First-principles data

When Na₂MgZnAs₂ (P4̄m2, no. 115) is calculated with DFT (LDA), the bulk modulus B0 is 43 GPa. We ran MACE-MPA-0 (machine-learned potential) on Ni₃Cu₃Sn₂ (Pm, no. 6) and found that its bulk modulus B0 is 135 GPa. We ran MACE-MPA-0 (machine-learned potential) on Ca₄Mg₇Zn (Amm2, no. 38) and found that its bulk modulus B0 is 31 GPa. When Sc4Al3Ru (Im-3m) is calculated with optB86b-vdW, the bulk modulus B0 is 98 GPa. When Ru₃Co₂Al₅ (C2/m, no. 12) is calculated with PET-OMat-S (machine-learned potential), the bulk modulus B0 is 186 GPa. We ran PET-OMat-S (machine-learned potential) on SiC3 (P-4m2) and found that its bulk modulus B0 is 264 GPa. When YYbAl₂O₆ (P3̄m1, no. 164) is calculated with SevenNet-0 (machine-learned potential), the bulk modulus B0 is 145 GPa. When CuIn2PS2 (I-4m2) is calculated with PET-MAD-S 1.6 (machine-learned potential), the bulk modulus B0 is 68 GPa. We ran PET-OMAD-S (machine-learned potential) on W₄Ti (I4/m, no. 87) and found that its bulk modulus B0 is 248 GPa. When zinc-blende aluminum antimonide is calculated with DFT (r2SCAN), the bulk modulus B0 is 56 GPa. When it is measured, the bulk modulus is 59.3 GPa (sphalerite, 300 K, from elastic constants, ultrasonic wave propagation). We ran DFT (LDA) on nitratine (sodium nitrate) (R3̄c, no. 167) and found that its bulk modulus B0 is 40 GPa. Measurements on NaNO3 (R-3c) find a bulk modulus of 26.2 GPa. We ran rigid-ion Morse (force field) on GeSiO₄ (Cmmm, no. 65) and found that its bulk modulus B0 is 295 GPa. When Al₂AsSb (Pmm2, no. 25) is calculated with DFT-PBEsol, the bulk modulus B0 is 62 GPa. When GePdO₂ (P4/mmm, no. 123) is calculated with DFT-PBEsol, the bulk modulus B0 is 144 GPa. When B2 NiAl (Pm-3m) is calculated with DFT (LDA), the bulk modulus B0 is 186 GPa. As measured, it has a bulk modulus of 158 GPa. When Ni₂AgSn₂ (P3m1, no. 156) is calculated with SevenNet-l3i5 (machine-learned potential), the bulk modulus B0 is 99 GPa. When 2H-aluminum phosphide is calculated with DFT-PBE, the bulk modulus B0 is 83 GPa. Experimentally, AlP (F-43m) has a bulk modulus of 95 GPa. When Zn (zinc) (Fmmm, no. 69) is calculated with optB88-vdW, the bulk modulus B0 is 57 GPa. Experiment gives Zn (hcp, P63/mmc) a bulk modulus of 59.8 GPa. We ran SCAN on Au₃Ga (Pm3̄m, no. 221) and found that its bulk modulus B0 is 145 GPa. When TiCrAlC (P6̄m2, no. 187) (P3m1-ordered, unlike-pair fraction 0%) is calculated with MACE-MPA-0 (machine-learned potential), the bulk modulus B0 is 161 GPa. We ran PET-MAD-S 1.6 (machine-learned potential) on Al₃P₂As (C222₁, no. 20) and found that its bulk modulus B0 is 75 GPa. When Li₂ZrMoO₆ (R3, no. 146) is calculated with MACE-MPA-0 (machine-learned potential), the bulk modulus B0 is 99 GPa. When VNbC₂ (P6̄m2, no. 187) is calculated with DFT-PBEsol, the bulk modulus B0 is 314 GPa. When HfVNb₂N₄ (P2/m, no. 10) is calculated with SevenNet-0 (machine-learned potential), the bulk modulus B0 is 290 GPa. When HfSi₃O₈ (Immm, no. 71) is calculated with DFT-PBE, the bulk modulus B0 is 239 GPa. We ran DFT-PBE on Pb₃C₂Ge (I4̄m2, no. 119) and found that its bulk modulus B0 is 55 GPa. When YSc₄N₅ (C2/m, no. 12) is calculated with MACE-MPA-0 (machine-learned potential), the bulk modulus B0 is 179 GPa. We ran PET-OMat-S (machine-learned potential) on Ga₅AlSb₆ (Cm, no. 8) and found that its bulk modulus B0 is 44 GPa. When Mg2GeSiO6 (R3) is calculated with SevenNet-l3i5 (machine-learned potential), the bulk modulus B0 is 175 GPa. We ran DFT-PBEsol on NaLiTa₂O₆ (Fm3̄m, no. 225) (at a pressure of 2.5 GPa) and found that its bulk modulus B0 is 220 GPa. When In₅PAs₄ (Cm, no. 8) is calculated with MACE-MPA-0 (machine-learned potential), the bulk modulus B0 is 56 GPa. When Hf₅S₈Se₂ (P3̄m1, no. 164) is calculated with PET-OMat-S+D3(BJ) (machine-learned potential), the bulk modulus B0 is 41 GPa.